Calculated properties

compound	space group	case	theory	average volume per atom [Å^3/atom]	experiment
InGa2AlP4	P-4m2	+0.5% biaxial strain in the (001) plane	GFN1-xTB (tight binding)	23.0	-
Rb2CsAt3	P-3m1	-	DFT (PBEsol)	54.3	-
boron nitride (BN)	F-43m	-1% biaxial strain in the (111) plane	BLYP+D3(BJ)	5.9	unstrained BN (F-43m): volume 5.91 Å³/atom (diffraction)
ordered Hf0.75Zr1.25Al	Cm	-	DFT (PBEsol)	20.2	-
CoBa3O6	C2/m	-	MACE-MPA-0 (machine-learned potential)	16.3	-
WTi3N4	P3m1	-	r2SCAN meta-GGA	12.0	-
NbRuIrCo	Pmmm	at 3 GPa	DFT (PBEsol)	13.4	-
Ge5S2Se2Te	R3m	-	PET-MAD-S 1.6 (machine-learned potential)	23.5	-
zinc-blende aluminum monophosphide	-	+1% uniaxial strain along [110]	rSCAN	20.6	-
indium sesquitelluride (In2Te3)	P2_1/m	-	SevenNet-0 (machine-learned potential)	36.9	In2Te3 (F-43m): volume 35.18 Å³/atom (diffraction)
W2TaN3	R32	-	optB88-vdW	10.5	-
La2STeH2	P-3m1	-	r2SCAN meta-GGA	20.5	-
IrCoRuW	Pmmm	-	PET-OMat-S (machine-learned potential)	13.6	-
Pb3Mg2	R-3m	-	HSE06 hybrid DFT	27.4	-
MoTa4	P-1	-	PET-OMat-S (machine-learned potential)	17.7	-
rock-salt indium monophosphide	-	-	r2SCAN meta-GGA	20.8	InP (F-43m): volume 25.27 Å³/atom (diffraction)
Mo2VNb	Fm-3m	-	DFT-LDA	14.8	-
Au3Mg	I4/mmm	-	HISS	17.4	Au3Mg (Cmcm): volume 16.92 Å³/atom (diffraction)
FeSr2O3	Immm	-	r2SCAN-L	14.7	-
Ti2ZrSe6	P-3m1	-2.4% uniaxial strain along [1-100]	HSE06+D3(BJ)	21.1	-
Mg3HgTe4	P-43m	-	HSE06 hybrid DFT	34.1	-
Nb5In	P4/mmm	-	HSE06 hybrid DFT	18.4	-
chalcopyrite silver selenogallate	I-42d	-	MACE-MPA-0 (machine-learned potential)	25.8	volume 24.42 Å³/atom (diffraction)
disodium peroxide (NaO)	P-6m2	-	HSE06 hybrid DFT	12.7	NaO (P-62m): volume 12.48 Å³/atom (diffraction)
YC6	R-3m	-	HSE06 hybrid DFT	10.1	-
BaSiP2O8	C2/m	at 3 GPa	DFT (PBEsol)	12.0	-
Mo2Sn3Si	Fmm2	-	BEEF-vdW	19.9	-
Zn3Ir2	R-3m	-	DFT (PBEsol)	13.5	-
CuCoLaCa	Amm2	-	r2SCAN meta-GGA	22.7	-
CoNbSi	F-43m	+4.5% uniaxial strain along [111]	DFT-LDA	14.4	-
AlTi2NbB	P4/mmm	-	MS-B86bl	15.8	-
TiNbHf2N4	Pmm2	-	DFT (PBEsol)	10.7	-